1. Co2HfGa2 in I4/mmm, #139: SevenNet-l3i5 (machine-learned potential) mean atomic volume 15 Å³/atom
2. PbSn in R-3m, +1.5% biaxial strain in the (10-10) plane: DFT-LDA mean atomic volume 27 Å³/atom
3. B20 cobalt monosilicide: DFT (PBE) mean atomic volume 11 Å³/atom
4. Sn2HfTiO6 in Amm2, #38: DFT (PBE) mean atomic volume 14 Å³/atom
5. SrCaHf2O6 in I-42m, -2.4% biaxial strain in the (001) plane: DFT (r2SCAN) mean atomic volume 13 Å³/atom
6. PtPd3SiGe3 in Pm, #6, +2% biaxial strain in the (001) plane: PET-MAD-S 1.6 (machine-learned potential) mean atomic volume 16 Å³/atom
7. Y2PtZn in P4/mmm, #123, -0.5% biaxial strain in the (001) plane: BLYP mean atomic volume 23 Å³/atom
8. hafnium silicate in P-3m1, #164, at 0.5 GPa: DFT (PBEsol) mean atomic volume 22 Å³/atom [measured: HfSiO4 (I41/amd) at ambient pressure: volume 10.73 Å³/atom (diffraction)]
9. TlCuAl2O4 in P-6m2, #187: SevenNet-l3i5 (machine-learned potential) mean atomic volume 12 Å³/atom
10. Hf6TaNbC8 in C2/m, #12, -4.5% biaxial strain in the (001) plane: DFT (r2SCAN) mean atomic volume 11 Å³/atom
11. AlB5N4P2 in Cm: PET-OMAD-S (machine-learned potential) mean atomic volume 11 Å³/atom
12. Na in Im-3m: DFT (PBE) mean atomic volume 37 Å³/atom [measured: volume 39.49 Å³/atom (293 K, diffraction)]
13. ScTi3N4 in Pm-3m, #221: DFT (PBE) mean atomic volume 10 Å³/atom
14. TaNb3C4 in Pm-3m: DFT (PBEsol) mean atomic volume 11 Å³/atom
15. KMgScN2 in P-4m2, #115, +1.6% uniaxial strain along [001]: AM05 mean atomic volume 19 Å³/atom
16. Cu2AgSn in Fm-3m, +2.25% biaxial strain in the (001) plane: WC mean atomic volume 15 Å³/atom
17. GaAl2B2As5 in Imm2, #44: DFT (PBEsol) mean atomic volume 19 Å³/atom
18. PtCdSi in F-43m, #216: SevenNet-l3i5 (machine-learned potential) mean atomic volume 19 Å³/atom
19. Ge3C in P3m1: GFN1-xTB (tight binding) mean atomic volume 19 Å³/atom
20. rubidium graphite in P6/mmm, #191, -2% biaxial strain in the (0001) plane: PET-MAD-S 1.6 (machine-learned potential) mean atomic volume 13 Å³/atom
21. scandium pyrogermanate in Fd-3m, #227, -1.6% biaxial strain in the (111) plane: DFT (PBEsol) mean atomic volume 10 Å³/atom
22. LaH2F in P6/mmm, #191, +1.6% uniaxial strain along [11-20]: DFT (PBEsol) mean atomic volume 17 Å³/atom
23. Ca2TiSnO6 in I4/m: MACE-MPA-0 (machine-learned potential) mean atomic volume 12 Å³/atom
24. K2AgAlCl6 in Fm-3m, #225, +0.8% biaxial strain in the (001) plane: PET-MAD-S 1.6+D3(BJ) (machine-learned potential) mean atomic volume 25 Å³/atom
25. Li4SiGeO6 in Cm, #8: rigid-ion Morse (force field) mean atomic volume 11 Å³/atom
26. Hf3SnS8 in P-3m1, +2% biaxial strain in the (0001) plane: SevenNet-l3i5+D3(BJ) (machine-learned potential) mean atomic volume 22 Å³/atom
27. fcc platinum: DFT (PBE) mean atomic volume 16 Å³/atom [measured: volume 15.09 Å³/atom (diffraction)]
28. CsScCoF6 in Imma: PBE+U mean atomic volume 18 Å³/atom
29. Pb3SnRu2O9 in P4/mmm: PET-OMat-S (machine-learned potential) mean atomic volume 13 Å³/atom
30. rock-salt strontium sulfide: DFT (PBE) mean atomic volume 28 Å³/atom [measured: volume 27.27 Å³/atom (diffraction)]
31. Sb4Se3S3 in Pmn21, #31: PET-MAD-S 1.6+D3(BJ) (machine-learned potential) mean atomic volume 26 Å³/atom
32. NbMoN2 in P-3m1, #164, +1% uniaxial strain along [0001]: MACE-MPA-0 (machine-learned potential) mean atomic volume 11 Å³/atom